Computed values

Calculations on RbTi3PbBi4 (P6/mmm) (non-spin-polarized) with r2SCAN yield a shear modulus μ of 12 GPa and a Young's modulus of elasticity of 31 GPa.
With r2SCAN, we obtain for TaNiB (P-62m) a shear modulus μ of 148.4 GPa and a Young's modulus of elasticity of 380 GPa.
With r2SCAN, we obtain for NiAs-type TiSb (P63/mmc) a shear modulus μ of 51 GPa and a Young's modulus of elasticity of 130 GPa.
Calculations on CeRu2P2 (I4/mmm) with r2SCAN yield a shear modulus μ of 101.7 GPa and a Young's modulus of elasticity of 246 GPa.
Calculations on Mo2CdAs2 (R-3) with r²SCAN+rVV10 yield a shear modulus μ of 28.7 GPa and a Young's modulus of elasticity of 76.7 GPa.
In the lab, Y2Si2O7 (C2/m) shows a shear modulus of 65 GPa and a Young's modulus of 188 GPa (beta (type C), ceramic, 300 K, nanoindentation). Calculations on beta-Y2Si2O7 with r2SCAN yield a shear modulus μ of 62 GPa and a Young's modulus of elasticity of 164 GPa.
Calculations on CrSn2 (C2/c) with PBE yield a shear modulus μ of 39 GPa and a Young's modulus of elasticity of 94 GPa.
Calculations on RbCeSe2 (R-3m) with r²SCAN+rVV10 yield a shear modulus μ of 22 GPa and a Young's modulus of elasticity of 54 GPa.
Calculations on Mn2RhAu2 (I4/mmm) with r2SCAN yield a shear modulus μ of 48 GPa and a Young's modulus of elasticity of 131 GPa.
Calculations on LuTiVB6 (P6/mmm) with r2SCAN yield a shear modulus μ of 241.7 GPa and a Young's modulus of elasticity of 543 GPa.
With r2SCAN, we obtain for double perovskite Sr2CaWO6 (P21/c) a shear modulus μ of 65.1 GPa and a Young's modulus of elasticity of 167 GPa.
Calculations on BaB2Se6 (Cmce) with r2SCAN yield a shear modulus μ of 12 GPa and a Young's modulus of elasticity of 31 GPa.
With r2SCAN, we obtain for LiMgTi4Pd4 (P4/mmm) a shear modulus μ of 50.1 GPa and a Young's modulus of elasticity of 132 GPa.
With r2SCAN, we obtain for ZrReTc (Imma) a shear modulus μ of 40 GPa and a Young's modulus of elasticity of 114 GPa.
Calculations on NaZn4As3 (P-3m1) with r2SCAN yield a shear modulus μ of 29 GPa and a Young's modulus of elasticity of 74 GPa.
Calculations on PdPbSn (F-43m) with r2SCAN yield a shear modulus μ of 17 GPa and a Young's modulus of elasticity of 47 GPa.
Calculations on Zr2BI (P63/mmc) (no spin) with r2SCAN yield a shear modulus μ of 65 GPa and a Young's modulus of elasticity of 157 GPa.
With r2SCAN, we obtain for TiTa4 (I4/m) a shear modulus μ of 52 GPa and a Young's modulus of elasticity of 141 GPa.
With r2SCAN, we obtain for Sc2Cr4Al3C3 (C2/m) (no spin) a shear modulus μ of 110 GPa and a Young's modulus of elasticity of 270 GPa.
With r2SCAN, we obtain for LaAl2Si2 (P-3m1) a shear modulus μ of 43 GPa and a Young's modulus of elasticity of 109 GPa.
Calculations on ThAs (Fm-3m) with r²SCAN+rVV10 yield a shear modulus μ of 51.6 GPa and a Young's modulus of elasticity of 134 GPa.
Calculations on HfMoGe (Pnma) (non-spin-polarized) with r2SCAN yield a shear modulus μ of 102 GPa and a Young's modulus of elasticity of 259 GPa.
With r2SCAN, we obtain for Na3Gd3Hg2O8 (C2/m) a shear modulus μ of 28 GPa and a Young's modulus of elasticity of 72 GPa.
Experiment gives VN (NaCl type, Fm-3m) a shear modulus of 142 GPa and a Young's modulus of 357 GPa. With PBE, we obtain for WC-type VN a shear modulus μ of 260 GPa and a Young's modulus of elasticity of 618 GPa.
Calculations on Ba3AcFe4O12 (Im-3m) with r²SCAN+U yield a shear modulus μ of 94.3 GPa and a Young's modulus of elasticity of 237 GPa.
Calculations on AlOF (Pmmn) with r²SCAN+rVV10 yield a shear modulus μ of 67 GPa and a Young's modulus of elasticity of 158 GPa.
With r2SCAN, we obtain for HfNi3Au2 (Pmn21) a shear modulus μ of 78 GPa and a Young's modulus of elasticity of 205 GPa.
Calculations on CaLu2Au3 (P-3m1) with r2SCAN yield a shear modulus μ of 35 GPa and a Young's modulus of elasticity of 92 GPa.
Calculations on Ra4Ba2Au3As3 (P-3m1) with r²SCAN+rVV10 yield a shear modulus μ of 23 GPa and a Young's modulus of elasticity of 58 GPa.
With r2SCAN, we obtain for LaPtBe4 (P-6m2) a shear modulus μ of 27 GPa and a Young's modulus of elasticity of 75 GPa.
With r2SCAN, we obtain for Gd2Ir6Cu6Zn5 (R-3m) a shear modulus μ of 63 GPa and a Young's modulus of elasticity of 166 GPa.
With r2SCAN, we obtain for ZrCoBi (F-43m) a shear modulus μ of 70 GPa and a Young's modulus of elasticity of 178 GPa.